First-principles data

Task: estimate the PBEsol result for tetragonal Ti2Ca3O7 in I4/mmm.
Answer: energy of formation -3.2 eV/atom
In experiments on Ti2Ca3O7 (Cmc21), the formation enthalpy is -3.412 eV/atom (298 K).

Task: estimate the PET-OMAD-S (machine-learned potential) result for rhombohedral Ti2MgC in R-3m.
Answer: lowest optical phonon at the zone centre (negative if imaginary) 129.6 cm⁻¹

Task: estimate the PBEsol result for trigonal FeBaAsO6 in P312 (remark: not the ground state).
Answer: hole mass (harmonic mean over directions) 2.529 m_e, shear modulus (Hill average) 47.67 GPa, Young's modulus (Hill average) 125.1 GPa, elastic constant C11 222.6 GPa, elastic constant C12 100.6 GPa and elastic constant C13 61.00 GPa

Q: What does PBEsol give for orthorhombic MoP (molybdenum phosphide) in Pnma?
A: The volume is 14 Å³/atom.
Measurements on MoP (P-6m2) find a volume of 14.35 Å³/atom (diffraction).